We ran GGA-PBE on ScInSi₂O₇ in C2 (remark: doubtful: it includes the strain energy of another functional's geometry) and found that its formation energy from the elements is -2.66 eV/atom.

We ran vdW-DF-cx on Fe₂RuPt in P4/mmm (at 2 GPa) and found that its net spin moment is 1.41 Bohr magnetons per atom.

When zinc-blende CdS in F4̄3m (biaxial ε∥ = -1%, (001) plane) is calculated with GGA-PBE, the calculated min. direct gap is 1.026 eV. Experimentally, unstrained CdS (sphalerite, F-43m) has a band gap of 2.4 eV.

When 1T-SnSe2 in P-3m1 (+2% biaxial strain in the (0001) plane) is calculated with HSE06+D3(BJ), the calculated energy gap is 0.78 eV. When unstrained SnSe2 (P-3m1) is measured, the band gap is 1.2 eV (300 K, optical absorption).